First-principles data

NaLiNb2O6 [R3], -3.6% biaxial strain in the (0001) plane; HSE06@PBE; computed band gap: 5.18 eV
tin carbide [P63mc], +1.5% [1-100] uniaxial strain; WC; computed band gap: 0.81 eV
vacancy-ordered double perovskite rubidium hexabromoplatinate [Fm-3m]; HSE06@PBE; computed band gap: 2.29 eV
ordered InTe0.5Se0.5 [P4/mmm], at p = 1.5 GPa; rev-vdW-DF2; computed band gap: 0.00 eV
InC [Fm-3m], cell parameters taken from InN; PBEsol; computed band gap: 0.00 eV
LaTe2 [P4/nmm]; TPSS; computed band gap: 0.00 eV
LaCu2 [P6/mmm], -1.5% isotropic strain within the (11-20) plane; PBEsol; computed band gap: 0.00 eV
chromium oxybromide, isolated sheet, ε_biax = +3% in plane; r2SCAN (remark: doubtful); computed band gap: 1.34 eV
Hf3SSe5 [R3], under biaxial strain of +1% in the (0001) plane, other dimensions fixed; HSE06@PBE; computed band gap: 1.48 eV
ordered In0.5Ga0.5N [P3m1], at p = 6 GPa; GW (G0W0 from PBE); computed band gap: 0.90 eV; vs observed: In0.5Ga0.5N (alloy, wurtzite, P63mc): band gap 1.75 eV (film, 295 K, optical absorption)
SnPbO2 [Cmc21]; vdW-DF-C09; computed band gap: 1.29 eV
lithium hydroxide [P4/nmm], +2% isotropic strain within the (001) plane; GW (G0W0 from PBE); computed band gap: 7.40 eV
ordered CsSrCl1.5Br1.5 [P-4m2]; HSE06@PBE; computed band gap: 5.64 eV
TiIrCo2 [P4/mmm], under biaxial strain of +1% in the (110) plane, other dimensions fixed; rSCAN; computed band gap: 0.00 eV
ordered Mg0.125Cd0.875Se0.375Te0.625 [Cm], +0.5% [010] uniaxial strain; PBE; computed band gap: 0.60 eV
WC-type NbN [P-6m2], +1.2% biaxial strain in the (10-10) plane; PBEsol; computed band gap: 0.00 eV; vs observed: unstrained NbN (Fm-3m): band gap 0 eV (a metal, no gap)
TiWO5 [Amm2], +1.2% biaxial strain in the (001) plane; PBEsol; computed band gap: 0.00 eV
AlTaS4 [Cmmm], +1% [100] uniaxial strain; PBEsol; computed band gap: 0.00 eV
ordered Sr0.5Ca0.5MnO3 [Fm-3m]; PBEsol (remark: not the ground state); computed band gap: 0.00 eV
Ti3NiSi4 [Pm], -1% isotropic strain within the (001) plane; PBEsol; computed band gap: 0.00 eV
wurtzite manganese(II) oxide [P63mc], opposite spins on successive (11-20) layers; LAK; computed band gap: 0.91 eV; vs observed: MnO (Fm-3m): band gap 4.13 eV (powder, UV-vis spectroscopy)
ordered Hf0.75Zr0.25Se2 [C2/m], +2% isotropic strain within the (100) plane; revPBE; computed band gap: 0.52 eV
GeSc2Te4, isolated sheet; HSE06; computed band gap: 1.31 eV
BeMg3Hg3S7 [R3m], +0.5% isotropic strain within the (0001) plane; LDA; computed band gap: 0.54 eV